Computed values

Task: estimate the PBE result for GaLaTe2H2 (space group Pmm2).
Answer: volume 22.5 Å³ per atom

Task: estimate the optB88-vdW result for Mo2BaAs2 (space group I4/mmm).
Answer: lowest optical phonon at the zone centre (negative if imaginary) 84.90 cm⁻¹

Task: estimate the PBE result for Cd7S5Se2 (space group R3m) (-1.5% biaxial strain in the (0001) plane).
Answer: lattice constant a 4.186 Å, lattice constant c 73.86 Å, density 4.913 g/cm³, mean distance to the nearest neighbour 2.580 Å, shortest distance from Cd to its first shell of neighbours 2.558 Å and longest distance from Cd to its first shell of neighbours 2.675 Å

In the lab, W0.5Mo0.5Se2 (monolayer, P63/mmc) shows an optical gap of 1.57 eV (monolayer, 300 K, photoluminescence).
Q: What does HSE06 give for ordered W0.5Mo0.5Se2 (space group P-6m2)?
A: The computed band gap is 1.23 eV.

Q: What does PBE give for HfCrTiN3 (space group P3m1) (remark: not the ground state)?
A: The net moment is 0.31 μB per atom.

Q: What does PET-OMAD-S+D3(BJ) (machine-learned potential) give for antiperovskite lithium oxide chloride (+0.75% biaxial strain in the (111) plane)?
A: The volume is 10.9 Å³ per atom.

Task: estimate the Stillinger-Weber (force field) result for HgCdSTe (space group P3m1) (+1.6% biaxial strain in the (0001) plane).
Answer: lowest optical phonon at the zone centre (negative if imaginary) 55.44 cm⁻¹

Q: What does PBE give for MgCu2Se2 (space group P-4m2) (+1% uniaxial strain along [100], other dimensions held)?
A: The mean distance to the nearest neighbour is 2.551 Å, the shortest distance from Se to its first shell of neighbours is 2.522 Å and the longest distance from Se to its first shell of neighbours is 2.618 Å.

Task: estimate the LDA result for ScB2N3 (space group Fmm2) (remark: doubtful: the gap is so narrow that the bands may be inverted).
Answer: hole mass (harmonic mean over directions) 1.024 m_e

Task: estimate the PBE+U result for FeInHg4O7 (space group P63/mmc).
Answer: energy of formation -0.96 eV per atom

Q: What does LDA give for lithium tetrathioantimonate (Li3SbS4) (space group P-43m)?
A: The computed smallest direct gap is 2.461 eV.

Task: estimate the SevenNet-0 (machine-learned potential) result for stannite-type HgCu2GeS4 (+2% biaxial strain in the (001) plane, other dimensions held).
Answer: energy relative to the unstrained cell 7.526 meV/atom and mean in-plane stress, positive in tension 2.808 GPa

Task: estimate the r2SCAN result for a two-dimensional crystal of aluminium monoselenide (AlSe) (+0.75% uniaxial strain along a shortest lattice vector).
Answer: electron affinity 3.40 eV

Q: What does r2SCAN give for In2Sc5N7 (space group C2/m) (-0.75% biaxial strain in the (001) plane) (remark: doubtful)?
A: The hole mass (harmonic mean over directions) is 0.638 m_e.

Experimentally, InAs (F-43m) has a volume of 27.79 Å³/atom (diffraction).
Task: estimate the PBE+D4 result for indium monoarsenide (InAs) (space group Immm).
Answer: volume 23.0 Å³ per atom

Task: estimate the r2SCAN result for Al3Te2S (space group P-3m1).
Answer: volume 22.2 Å³ per atom